Calculated properties

At the PBE level, CrGa4 (space group Immm) (remark: not the ground state) shows an electronic DOS in a window of about ±0.2 eV centered on the Fermi energy of 0.327 states/eV per atom, a spin polarization around the Fermi energy of -32.19 % and a maximum local spin moment of 2.035 Bohr magnetons.
At the PBEsol level, Sc3InGaN5 (space group Cm) (+1.2% biaxial strain in the (001) plane) shows a longest Sc bond length in the first coordination shell of 2.289 Å and a (001) out-of-plane strain of -0.935 %.
According to PBE, Si2GeO6 (space group C2) (-0.75% uniaxial strain along [100]) has a unit-cell edge length a of 8.745 Å, a lattice parameter b of 5.009 Å, a lattice parameter c of 5.584 Å, a density ρ of 3.052 g/cm3 and an average distance from each atom to its closest neighbor of 1.645 Å.
According to r2SCAN+rVV10, 2H-S₂W ((0001) plane strained biaxially by +3%) has a hole effective mass (harmonic mean over directions) of 0.568 m_0, a strain energy of 29.91 meV/atom and an average in-plane normal stress (+ tensile, − compressive) of 8.417 GPa. As measured, S2W (single layer, P63/mmc) has a hole mass of 0.4 m_e (monolayer, film, 110 K, ARPES).
According to MACE-MPA-0 (machine-learned potential), tetragonal Au₃In₃N₂Sb₂ (space group P4mm) has a volume of 21.2 Å³ per atom.
According to r²SCAN, tetragonal CN₂Nb₂V (space group I4mm) has an electronic DOS in a window of about ±0.2 eV centered on the Fermi energy of 0.449 states/eV per atom, a spin polarization around the Fermi energy of 35.80 % and a maximum local spin moment of 1.873 Bohr magnetons.
At the HSE06@PBE level, a two-dimensional crystal of GaIn₃Se₄ shows a calculated band gap of 2.41 eV.
At the r2SCAN+rVV10 level, tetragonal Ba₂HfO₆Zr (space group P4/mmm) (remark: doubtful: it includes the strain energy of another functional's geometry) shows a formation energy from the elements of -3.69 eV/atom.
According to PBEsol, a two-dimensional crystal of MoO₃ has an IP of 8.49 eV.
According to SevenNet-l3i5 (machine-learned potential), Pd2GeIn (space group C222) has a formation energy from the elements of -0.24 eV/atom.
According to GFN1-xTB (tight binding), hexagonal MoS₄W (space group P-6m2) (+2% uniaxial strain parallel to [11-20]) (remark: doubtful: it relaxed to a cell whose proportions differ from the given one's by over 8%) has a lowest zone-center optical phonon frequency (negative if imaginary) of 21.98 cm⁻¹.
At the PBE level, trigonal As₅K₃O₉ (space group P31m) shows a density ρ of 2.880 g/cm3, an average distance from each atom to its closest neighbor of 1.930 Å, a unit-cell edge length a of 8.506 Å, a lattice parameter c of 5.850 Å and a ⟨d⟩ from the K site to its 7 NNs of 3.062 Å.
At the PBE+D3(BJ) level, trigonal Pt₃S₂Se₈Zr₂ (space group P-3m1) shows a unit-cell edge length a of 3.718 Å, a lattice parameter c of 26.90 Å, a density ρ of 7.548 g/cm3, an average distance from each atom to its closest neighbor of 2.551 Å, a min. Pt–1NN distance of 2.508 Å and a longest Pt bond length in the first coordination shell of 2.517 Å.
According to EAM (force field), trigonal Al₁₀TiW (space group P312) (-3% uniaxial strain parallel to [0001]) has a volume of 16.8 Å³ per atom.
At the PET-OMAD-S (machine-learned potential) level, CoIn3 (space group P42/mnm) (+1.5% biaxial strain in the (001) plane) shows a strain energy of 3.249 meV/atom and an average in-plane normal stress (+ tensile, − compressive) of 1.722 GPa.
At the PBEsol level, monoclinic Hf₄SnZn (space group C2/m) ((001) plane strained biaxially by -1.5%) shows a longest Sn bond length in the first coordination shell of 3.591 Å and a (001) out-of-plane strain of 1.787 %.